Calculated properties

Au3Cl6Co (C2/m)
functional: r2SCAN+rVV10
E_f: -0.54 eV atom⁻¹

CaO2V (R-3m)
functional: r2SCAN
density: 4.46 g cm⁻³
energy above the convex hull of competing phases: 27 meV atom⁻¹
cohesive energy Ec: 5.83 eV atom⁻¹

BeCo2Fe (P4/mmm)
functional: r2SCAN
mean atomic volume: 10.1 Å^3/atom

B4NbV (Immm), spin polarisation off
functional: r2SCAN
mean atomic volume: 8.6 Å^3/atom

IO4Rb (I41/a)
functional: r2SCAN
mean atomic volume: 19.1 Å^3/atom
lab value: volume = 19.04 Å³/atom (diffraction)

Cu2KS4V (Ama2)
functional: PBE
E_f: -0.84 eV atom⁻¹

F12Lu3Sb (R3)
functional: HSE06
calculated VBM–CBM gap: 6.72 eV

FH2Lu3O3 (P42mc)
functional: r2SCAN+rVV10
total magnetic moment per atom: 0.00 μB/atom

BaCrSi2O6 (I4/mmm)
functional: r2SCAN+U
calculated VBM–CBM gap: 2.97 eV

InMnNaS3 (P21)
functional: r2SCAN
mean atomic volume: 25.1 Å^3/atom

CsLu2F7 (Cmmm)
functional: PBE
mean atomic volume: 17.6 Å^3/atom

LiTi2O4 (R-3m), element: Li
functional: the filling of voids (a learned potential's choice of filling)
lithium uptake in atoms per formula unit: 1

Ca2Mn2PdAs3 (P63/mmc)
functional: r2SCAN
mean atomic volume: 21.5 Å^3/atom

Gd2ScH3S3 (P-62m)
functional: r2SCAN
E_f: -1.66 eV atom⁻¹

NiAs-type CrSb (P63/mmc)
functional: r2SCANh
density: 6.83 g cm⁻³
lab value: density = 7.11 g/cm³

Br6MnRb2 (Fm-3m)
functional: r2SCAN+U
E_f: -1.32 eV atom⁻¹